DFT results

formula	symmetry	system	theory	result	experiment
Au₂ZnSiS₄	Pmn2₁	-	DFT-PBEsol	energy of formation -0.4 eV per atom	-
In₂Ge₂O₇	C2/m	on the lattice of Y2Ge2O7	DFT-HSE06	calculated band gap 3.1 eV	unstrained In2Ge2O7 (C2/m): band gap = 4.43 eV
SrPt₃Si₂	P6/mmm	-	DFT-PBEsol	elastic constant C44 64.06 GPa; Poisson's ratio (Hill average) 0.342; longitudinal speed of sound in a polycrystal 4.407 km/s; transverse speed of sound in a polycrystal 2.158 km/s; elastic Debye temperature 278.2 K	-
chalcostibite CuSbS2	Pnma	-1.5% uniaxial strain along [100]	DFT-r2SCAN	lattice constant a 5.992 Å; lattice constant b 3.800 Å; lattice constant c 14.62 Å; density 4.979 g/cm³; mean distance to the nearest neighbour 2.321 Å; shortest distance from Cu to its first shell of neighbours 2.274 Å	CuSbS2 (Pnma): a = 6.018, b = 3.796, c = 14.495 Å (diffraction, on the paper's own axes); unstrained CuSbS2 (chalcostibite, Pnma): density = 4.95 g/cm³ (natural mineral)
ScRhTe	F-43m	-	LMBJ	calculated band gap 0.9 eV	-
NiCoO₂	R3̄m	+1.2% biaxial strain in the (0001) plane	DFT-HSE06	lowest optical phonon at the zone centre (negative if imaginary) 202.6 cm⁻¹	-
GeSb₂Se₂Te₂	R3̄m	-1% biaxial strain in the (10-10) plane	DFT-PBEsol	density of states within about 0.2 eV of the Fermi level 0.130 states/eV per atom; energy relative to the unstrained cell 1.614 meV/atom; mean in-plane stress, positive in tension -0.952 GPa	-
HfCuNiAl	F-43m	-	DFT-r2SCAN	resistivity at 300 K 29 μΩ cm	-
In₂PdNi	P4/mmm	-	DFT-PBEsol	volume 16 Å³ per atom	-
ScInAl₂N₄	P4̄m2	-	DFT-r2SCAN	lattice constant a 3.281 Å; lattice constant c 9.360 Å; density 4.446 g/cm³; mean distance to the nearest neighbour 1.971 Å; shortest distance from In to its first shell of neighbours 2.142 Å; longest distance from In to its first shell of neighbours 2.142 Å	-
BeZnS₂	I4̄2d	-	SG4	mean electron mass 0.38 electron masses	-
Ca₄Ir₂InGaN₂	I4/mmm	-	DFT-PBEsol	volume 19 Å³ per atom	-